Task: estimate the PBEsol result for RbMgAs (space group P4/nmm) (remark: doubtful).
Answer: static k value 11.9

Task: estimate the SCAN+rVV10 result for Pb2CdH6 (space group #139).
Answer: computed energy band gap 0.00 eV

Q: What does MACE-MPA-0 (machine-learned potential) give for Ba4O3 (space group R-3m)?
A: The bulk modulus K is 32 GPa.

Task: estimate the TM result for ordered Sn0.6Ge0.4 (space group #8) ([100]–[010] shear strain: +1.2%).
Answer: density of electronic states g(E) within roughly 0.2 eV on either side of the Fermi level 0.431 states/eV per atom

Q: What does PBEsol give for K2TeF2Cl4 (space group #139)?
A: The computed energy band gap is 2.57 eV.

Q: What does MACE-MPA-0 (machine-learned potential) give for Ba3ZnO4 (space group #167)?
A: The formation energy is -2.36 eV per atom.

Measurements on AmBr3 (orthorhombic, Cmcm) find a density of 6.85 g/cm³ (298 K).
Task: estimate the PBEsol result for americium tribromide (space group #176).
Answer: crystallographic density D_x 7.062 g/cc, nearest-neighbor distance averaged over all atoms 2.969 Å, lattice parameter a 7.879 Å, unit cell dimension c 4.223 Å and average nearest-neighbor distance at the 11-coordinate Br site 3.376 Å

Experimentally, SiO2 (P3221) has a highest zone-centre phonon of 1157 cm⁻¹ (1.5 K, infrared reflectivity fit).
Task: estimate the r²SCAN+D3(BJ)-ATM result for alpha-quartz SiO2 (space group P3221) (remark: without LO-TO splitting).
Answer: highest phonon wavenumber at q = 0 (without LO–TO splitting) 1161 cm^-1

Task: estimate the PBEsol result for AgAlSiTe4 (space group #82).
Answer: m_e* 0.39 m0

Q: What does rVV10 give for SnMoSSe3 (space group #6)?
A: The atomic volume is 24.3 Å³ per atom.

Task: estimate the GW (G0W0@r²SCAN) result for HfSSe (space group #186) (uniaxial strain ∥ [1-100]: -0.75%).
Answer: computed energy band gap 1.65 eV

Q: What does PBEsol give for Y3PdLi2 (space group #123)?
A: The formation energy is -0.20 eV per atom.

Q: What does SCAN give for Hf3Zr3PdSb2 (space group P-62m) (+4.5% biaxial strain in the (0001) plane)?
A: The density of electronic states g(E) within roughly 0.2 eV on either side of the Fermi level is 0.542 states/eV per atom.

Task: estimate the HSE06 result for Ni3ZnO7 (space group #148) ((0001)-plane biaxial strain: -1%).
Answer: computed energy band gap 2.68 eV

Task: estimate the r2SCAN result for Hf2AlN (space group R3m).
Answer: atomic volume 15.6 Å³ per atom

Task: estimate the LDA result for BaGe3Te4 (space group #6) (under biaxial strain of +1.5% in the (100) plane, other dimensions fixed).
Answer: m_e* 0.32 m0

In experiments on MoSe2 (P63/mmc), the hole mass is 0.6 m_e (monolayer, 80 K, micro-ARPES).
Q: What does vdW-DF-cx give for 3R-molybdenum diselenide (space group #160) (uniaxial strain ∥ [0001]: -1%)?
A: The harmonic mean of the directional hole effective masses is 0.949 m0.

Task: estimate the HSE06+D3 result for Tl2TeS4 (space group #12).
Answer: atomic volume 28.1 Å³ per atom

Task: estimate the MACE-MPA-0 (machine-learned potential) result for K3AuS2 (space group #155) (remark: without LO-TO splitting).
Answer: highest phonon wavenumber at q = 0 (without LO–TO splitting) 336 cm^-1

Q: What does DD-RSH-CAM give for Ag2AsOF5 (space group #44) ((001)-plane biaxial strain: +2%)?
A: The computed energy band gap is 6.53 eV.

Q: What does MACE-MPA-0 (machine-learned potential) give for KCN5O2 (space group #14) (remark: doubtful: it relaxed to a cell whose proportions differ from the given one's by over 8%)?
A: The formation energy is -0.22 eV per atom.

Task: estimate the HSE06 result for HfTiVTa2C5 (space group #6) ((001)-plane biaxial strain: +2.4%).
Answer: density of electronic states g(E) within roughly 0.4 eV on either side of the Fermi level 0.234 states/eV per atom, E_strain 22.67 meV atom⁻¹ and mean biaxial stress (tension positive) 13.64 GPa

Task: estimate the r2SCAN result for TiAgGa (space group P63/mmc).
Answer: C33 173.1 GPa, C44 47.07 GPa, Voigt-Reuss-Hill Poisson ratio ν_VRH 0.303, longitudinal sound velocity v_l (polycrystalline) 5.083 km/s, polycrystalline shear wave velocity 2.703 km/s and Debye temperature Θ_D from the average sound velocity 354.5 K

Q: What does PBEsol give for Sr3Ca5Ni2S12 (space group R32) (-1.6% biaxial strain in the (11-20) plane) (remark: doubtful: the gap is so narrow that the bands may be inverted)?
A: The m_e* is 0.53 m0.

Q: What does r2SCAN give for TiTa4Re5 (space group #123)?
A: The crystallographic density D_x is 17.71 g/cc, the nearest-neighbor distance averaged over all atoms is 2.739 Å, the lattice parameter a is 3.175 Å, the unit cell dimension c is 15.84 Å and the average nearest-neighbor distance at the 8-coordinate Re site is 2.748 Å.

Q: What does PBEsol give for Hf3NbFe4 (space group #123)?
A: The crystallographic density D_x is 12.15 g/cc, the nearest-neighbor distance averaged over all atoms is 2.651 Å, the lattice parameter a is 3.073 Å, the unit cell dimension c is 12.32 Å and the average nearest-neighbor distance at the 8-coordinate Nb site is 2.619 Å.

Task: estimate the WC result for InScBi (space group #129) (at the lattice parameters of MgScBi).
Answer: density of electronic states g(E) within roughly 0.2 eV on either side of the Fermi level 0.889 states/eV per atom

Q: What does AM05 give for ordered PbHgS1.5Te0.5 (space group #38)?
A: The formation energy is -0.34 eV per atom.

Task: estimate the PBEsol result for Na2ThF6 (space group #71).
Answer: Voigt–Reuss–Hill shear modulus 21.10 GPa, Young's modulus (Voigt–Reuss–Hill average) 54.73 GPa, Voigt-Reuss-Hill Poisson ratio ν_VRH 0.297, longitudinal sound velocity v_l (polycrystalline) 3.819 km/s and polycrystalline shear wave velocity 2.052 km/s

In the lab, unstrained ZnTe (F-43m) shows a band gap of 2.3 eV (300 K).
Task: estimate the HSE06 result for zinc telluride (space group #181) ((10-10)-plane biaxial strain: -3%).
Answer: computed energy band gap 1.22 eV

Task: estimate the PBEsol result for CaLaFe4Si4 (space group #123) (at the lattice parameters of CaLaFe4Ge4).
Answer: density of electronic states g(E) within roughly 0.2 eV on either side of the Fermi level 0.917 states/eV per atom, Voigt–Reuss–Hill shear modulus 60.59 GPa, Young's modulus (Voigt–Reuss–Hill average) 142.4 GPa, C11 183.9 GPa, C12 42.35 GPa and C13 39.20 GPa

Task: estimate the SevenNet-0+D3(BJ) (machine-learned potential) result for BaAs2O6 (space group #15) (uniaxial strain ∥ [001]: +0.75%).
Answer: atomic volume 14.4 Å³ per atom